DFT results

PET-MAD-S 1.6 (machine-learned potential) run on smithsonite (ZnCO3) in R-3c, -3.6% uniaxial strain along [0001], other dimensions held (remark: without LO-TO splitting) finished: top zone-centre optical mode = 1410 1/cm [measured: unstrained ZnCO3 (R-3c): highest zone-centre phonon = 1408 cm⁻¹ (powder, Raman)]
SevenNet-0 (machine-learned potential) run on lead hafnium titanium oxide (Pb3HfTi2O9) in Cmmm, No. 65, at p = 6 GPa finished: average volume per atom = 12.7 Å³/atom
MS2 run on Ge3C in P3m1, No. 156 finished: average DOS within approximately ±0.2 eV of the Fermi level = 0.116 states/eV per atom
GGA-PBE run on SnCdSSe in P4/mmm, No. 123, at the lattice parameters of PbSnSSe finished: mean NN distance = 3.016 Å, mean distance d_avg of the 6 nearest atoms from the Cd site = 3.020 Å
rev-vdW-DF2 run on Sc2Ge2Te5 in P3m1, No. 156, P3m1 site ordering, fraction of unlike pairs = 14% finished: average volume per atom = 28.2 Å³/atom
GGA-PBEsol run on aluminum vanadium sulfide (AlVS4), 2D sheet finished: calculated Eg = 0.00 eV
GGA-PBE run on La2Ni15In11 intermetallic in Cm, No. 8 finished: average volume per atom = 16.7 Å³/atom
SevenNet-0 (machine-learned potential) run on cesium cadmium iodide (CsCdI3) in Pm-3m, No. 221 (remark: without LO-TO splitting) finished: top zone-centre optical mode = 80 1/cm
MACE-MPA-0+D3(BJ) (machine-learned potential) run on HfGe2SiO8 in Cmmm, No. 65, uniaxially strained by +2.4% along [010] finished: average volume per atom = 10.0 Å³/atom
SevenNet-0 (machine-learned potential) run on WSiC2 in P6_3mc, No. 186 finished: average volume per atom = 11.6 Å³/atom
PW91 run on NbW intermetallic in Cmm2, No. 35 finished: average DOS within approximately ±0.2 eV of the Fermi level = 0.635 states/eV per atom
GGA-PBE run on cubic TiSrO3 in Pm-3m, No. 221, biaxially strained by +1.6% in the (001) plane, cell otherwise fixed finished: energy relative to the unstrained structure = 7.146 meV per atom, average in-plane stress (tensile positive) = 5.962 GPa
PBE+U run on rubidium bismuth manganese oxide (Rb2Bi2Mn2O7) in P-3m1, No. 164 finished: formation energy = -1.71 eV per atom
GFN1-xTB (tight binding) run on Sn2Si3Ge5 in I-4m2, No. 119 finished: lowest zone-center optical phonon frequency (negative if imaginary) = 34.30 1/cm
r²SCAN run on YNi3B4O12 in R32 finished: largest on-site spin moment = 1.220 Bohr magnetons
WC run on titanium silicide (TiSi) in Cmmm, No. 65, uniaxially strained by -3.6% along [001] finished: average DOS within approximately ±0.2 eV of the Fermi level = 0.600 states/eV per atom, mean Fermi velocity ⟨vF⟩ = 4.438 10⁵ m/s
r²SCAN run on indium gallium aluminum phosphide (InGaAl2P4) in Pm, No. 6, uniaxially strained by -0.75% along [010] finished: average volume per atom = 21.5 Å³/atom
PET-OMat-S (machine-learned potential) run on hafnium tungsten oxide (Hf3WO8) in P-4m2, No. 115 finished: bulk modulus B = 187 GPa
DFT-LDA run on lead strontium titanium oxide (PbSrTi2O6) in P4/mmm, No. 123 finished: calculated minimum direct band gap = 1.951 eV
MACE-MPA-0 (machine-learned potential) run on LaKSiS4 in P2_1/m, No. 11, uniaxially strained by -0.5% along [100] finished: energy relative to the unstrained structure = 0.089 meV per atom, uniaxial normal stress (compression negative) = -0.213 GPa
r²SCAN run on GeBi2Se2Te2 in Imm2, No. 44 finished: calculated minimum direct band gap = 0.264 eV
DFT-LDA run on B2 CsCl, at p = 1 GPa finished: average volume per atom = 30.0 Å³/atom [measured: CsCl (Pm-3m) at ambient pressure: volume = 34.84 Å³/atom (diffraction)]
PET-MAD-S 1.6 (machine-learned potential) run on hafnium titanium molybdenum sulfide (HfTiMo2S8) in C2/m, No. 12 finished: lowest zone-center optical phonon frequency (negative if imaginary) = -119.4 1/cm
GW (G0W0@PBE) run on indium gallium nitride (InGa2N3) in P3m1, No. 156 finished: calculated Eg = 1.23 eV